Mg2SSe (space group I-42d), (110) surface, 12.3 Å film; PBEsol+D3; computed E_gap 2.95 eV
ZnMoO4 (space group C2/c); vdW-DF-C09; volume per atom 11.6 Å^3/atom; vs experiment: ZnMoO4 (P-1): volume = 14.27 Å³/atom (diffraction)
VRu3Si2 (space group P4/mmm, No. 123); r²SCAN (remark: doubtful); magnetic moment per atom 0.19 Bohr magnetons per atom
TaNb2N3 (space group Imm2), C substituting for N (site 4 of 4), 1 in 12; HSE06; mean density of states in a window of roughly ±0.4 eV centred on E_F 0.205 states/eV per atom
(100) SrIr2SnSb surface (space group P4/nmm, No. 129), film 4.4 angstroms in thickness; r2SCAN+SOC; E_vac − E_F 3.70 eV
Mg3RhPd2Ga3 (space group P-62m), Cd substituting for Mg, 1 in 9; PBEsol; mean density of states in a window of roughly ±0.4 eV centred on E_F 0.410 states/eV per atom
CaVAs2O8 (space group C2/m); PBEsol; formation energy -1.91 eV atom⁻¹
(11-20) PtPd2Ge4 surface (space group R-3m, No. 166), film 5.9 angstroms in thickness; r²SCAN; mean density of states in a window of roughly ±0.2 eV centred on E_F 0.356 states/eV per atom
HfMn (space group Fd-3m); PBEsol; a 11.44 Å; vs experiment: a = 11.812 Å (Ti2Ni type)
Y2C3N6 (space group C2/m, No. 12), substitutional Ru impurity at the Y site, sublattice concentration 1/6; r²SCAN; computed largest spacing between adjacent energy levels near the Fermi level 0.559 eV; computed occupied-unoccupied gap 0.559 eV
FeAsO4 (space group C2), Co substituting for Fe, 1 in 4; HSE06 (remark: doubtful); computed largest spacing between adjacent energy levels near the Fermi level 3.361 eV
(100) MgLaPdSi2 surface (space group I-4m2, No. 119), film 10.4 angstroms in thickness; LDA; E_vac − E_F 3.95 eV
V6WGe (space group Pm-3, No. 200), neutral Ge vacancy, 32-atom simulation cell, with respect to the elemental phases; r2SCAN+SOC; ΔE_f 5.05 eV
Sr2PtZn3Ga4 (space group P-4m2), neutral Ga vacancy (site 1 of 3), 30-atom cell; BEEF-vdW; mean density of states in a window of roughly ±0.4 eV centred on E_F 0.448 states/eV per atom
Nb2RuSi2 (space group C2/m), neutral Si-on-Nb antisite, 30-atom cell, from the pure elements; PET-OMat-S+D3(BJ) (machine-learned potential); ΔE_f 1.76 eV
Cd2YAg (space group Imm2, No. 44); HSE06; mean density of states in a window of roughly ±0.4 eV centred on E_F 0.360 states/eV per atom